compound; space group; theory; remark; magnetic moment [Bohr magnetons per atom]; measured
tetragonal FeTiN₂; P4/nmm, No. 129; r2SCAN; -; 0.00; -
LiCa2InAs2Te; C2/m; r2SCAN+rVV10; -; 0.00; -
rhombohedral FeSbO₃; R3̄, No. 148; r2SCAN+U; -; 0.00; -
tetragonal GdRu₂Si₂; I4/mmm, No. 139; r2SCAN; -; 1.44; saturation moment per atom = 1.4 μB (ThCr2Si2-type tetragonal, forced ferromagnetic, single crystal, 5 K, magnetization)
Tm3Ni6Al2; Im-3m; r2SCAN; 4f moments left out; 0.00; -
tetragonal LaOs₂Ge₂; I4/mmm, No. 139; r2SCAN; -; 0.00; -
monoclinic neodymium tantalate (NdTaO₄); P2₁/c, No. 14; HSE06; 4f moments left out; 0.00; -
trigonal RbPt₃In₅Ga; P3m1, No. 156; r2SCAN+rVV10; -; 0.00; -
triclinic In₇Te₈Cl₅; P1, No. 1; r2SCAN+rVV10; -; 0.00; -
tetragonal PbHg₆In₈Te₂₀; I4̄, No. 82; r2SCAN+rVV10; -; 0.00; -
Sc2Ti8C9; C2/m; r2SCAN; the magnetic order is undecided; 0.05; -
triclinic Rb₃₁SrLaTi₇O₃₂; P1, No. 1; r2SCANh; -; 0.00; -
cubic CsPaO₃; Pm3̄m, No. 221; r2SCAN+rVV10; -; 0.00; -
monoclinic Fe₂₄PoS₄₇; Pm, No. 6; r2SCAN; -; 0.00; -
IrCu; P63/mmc; r2SCAN; the magnetic order is undecided; 0.07; -
monoclinic RbLi₂TaSi₄O₁₂; C2, No. 5; r2SCAN; -; 0.00; -
tetragonal CaOs₂Ge₂; I4/mmm, No. 139; r2SCAN; -; 0.00; -
CsLaF4; Pnma; r2SCAN; -; 0.00; -
tetragonal PdSeBr; P4₂/mmc, No. 131; r2SCAN; -; 0.00; -
orthorhombic IrSiP; Pmn2₁, No. 31; r2SCAN; -; 0.00; -
hexagonal Hf₇N; P6₃/mmc, No. 194; r2SCAN; -; 0.00; -
tetragonal Ca₂PdAu; P4/mmm, No. 123; r2SCAN; -; 0.00; -
rhombohedral CdHfN₂; R3̄m, No. 166; r2SCAN+rVV10; -; 0.00; -
monoclinic La₅O₆; C2/m, No. 12; r2SCAN; -; 0.00; -